Simulation summary

| Formula | Symmetry | Theory | Volume [Å³ per atom] | observed |
|---|---|---|---|---|
| La₂BiI₅ | C2/m, #12 | r²SCAN+D4 | 40 | - |
| KLaTc₂O₆ | Pmma, #51 | DFT (r2SCAN) | 12 | - |
| Nb₃MoBe₂B₂ | Pmm2, #25 | DFT (r2SCAN) | 12 | - |
| BiThTe | P4/nmm, #129 | r²SCAN+rVV10 | 31 | - |
| Zr₅Pb₃B | P6₃/mcm, #193 | DFT (r2SCAN) | 21 | - |
| Ca₃C₂O₅(SO₄)₂ | P2, #3 | DFT (r2SCAN) | 13 | - |
| Ba3MgPa2O9 | Cm | DFT (r2SCAN) | 16 | - |
| Mg(SO₃F)₂·2H₂O | P2₁/c, #14 | r²SCAN+rVV10 | 12 | - |
| Li₂CoFe₃O₆ | C2, #5 | r²SCAN+U | 9 | - |
| double perovskite NaLaMgWO₆ | C2/m, #12 | DFT (r2SCAN) | 12 | volume 12.05 Å³/atom (diffraction) |
| silver trifluoride (AgF₃) | R-3c, #167 | DFT (r2SCAN) | 15 | - |
| CsNaTl₂Be₂F₈ | P-3m1, #164 | hybrid DFT (HSE06) | 16 | - |
| Na2Ti2As2O | I4/mmm | DFT (r2SCAN) | 18 | - |
| AsCl5 | R3m | r²SCAN+D4 | 31 | - |
| Na₂H(OH) | P2/m, #10 | DFT (PBE) | 14 | - |
| cobalt (Co) | Fm-3m, #225 | DFT (PBE) | 11 | volume 11.13 Å³/atom (291 K, diffraction) |